First-principles data

Formula	Space group	Case	Theory	Theoretical E_gap [eV]	lab value
YAlO3	-	(010) surface slab, about 11 Å thick (on the ordered crystal's own axes), with Se for the outermost O	r²SCAN	1.25	-
Sc2RhPd	P4/mmm	(110) surface, 9.0 Å film	r²SCAN	0.00	-
Ag12In3Au	Fmm2	-	GGA-PBEsol	0.00	-
ZrPd2Si2	Cmc21	(010) surface, 11.2 Å film	HSE12s	0.00	-
body-centered cubic V	-	(11-20) facet, 10.7 Å film	HSE	0.00	bulk V (Im-3m): band gap = 0 eV (a metal, no gap)
hexagonal FeGe	P6/mmm	(10-11) surface, 10.6 Å film	DFT-LDA	0.00	bulk FeGe (hexagonal kagome (CoSn type), P6/mmm): band gap = 0 eV (metallic, no gap)
Ag8Sn	I4/mmm	(001) facet, 6.1 Å film	HSE	0.00	-
AgCu	P4/mmm	(110) facet, 8.2 Å film	HSE	0.00	-